DFT results

| Compound | Symmetry | System | Method | Remark | Result | experiment |
|---|---|---|---|---|---|---|
| ScNbSe4 | P2/m, No. 10 | - | rev-vdW-DF2 | without LO-TO splitting | highest-frequency Γ mode without LO–TO splitting 280 1/cm | - |
| GaBAsSb | R3m, No. 160 | (11-20)-oriented surface, 3.8 Å film | DFT-LDA | - | valence band maximum below the vacuum level 5.37 eV | - |
| ordered Ga0.5Al0.5As | C2, No. 5 | (100)-oriented surface, 14.2 Å film | DFT-LDA | - | calculated band gap Eg 0.87 eV | - |
| NbNiSi | F-43m, No. 216 | substitutional Fe on the Ni site, 1 in 8 | DFT (PBEsol) | doubtful | density of states N(E) averaged over approximately EF ± 0.4 eV 0.690 states/eV per atom | - |
| β-SrSi2 | - | (100)-oriented surface, 4.4 Å film | rev-vdW-DF2 | - | work function Φ 3.09 eV | - |
| In2GaSeS3 | P3m1, No. 156 | substitutional Sb on the In site (6-fold site), 1 in 8 | DFT-LDA | - | density of states N(E) averaged over approximately EF ± 0.4 eV 0.392 states/eV per atom | - |
| MgCdZn4O6 | Cm, No. 8 | (010)-oriented surface, 15.1 Å film | vdW-DF-cx | - | E_vac − E_CBM 5.12 eV | - |
| Ti3MoN2 | Imm2, No. 44 | (100)-oriented surface, 8.2 Å film | DFT-LDA | - | density of states N(E) averaged over approximately EF ± 0.2 eV 0.756 states/eV per atom | - |
| SnGe2Si7C2 | Cm, No. 8 | - | PET-OMat-S (machine-learned potential) | - | isotropic shear modulus μ (Hill approximation) 55.78 GPa; Young's modulus E in the Hill approximation 138.8 GPa; maximum zone-centre phonon frequency ω_max of the modelled cell 634.9 1/cm; ν_VRH 0.244; speed of sound (longitudinal, polycrystalline) 6.649 km s⁻¹; speed of sound (shear waves, polycrystal) 3.868 km s⁻¹ | - |
| Ga3Al2P3As2 | R3m, No. 160 | - | DFT-LDA | - | mean atomic volume 20.7 Å³ per atom | - |
| SnS | Pnma, No. 62 | (110)-oriented surface, 5.6 Å film | HSE06@PBE | - | calculated band gap Eg 1.33 eV | bulk SnS (orthorhombic (GeS-type, Pnma)): band gap = 1.16 eV (single crystal, 20 K, x-polarised optical absorption) |
| Ag | Fm-3m, No. 225 | (110)-oriented surface, 7.2 Å film | DFT-LDA | - | DOS at the Fermi level 0.266 states/eV per atom | - |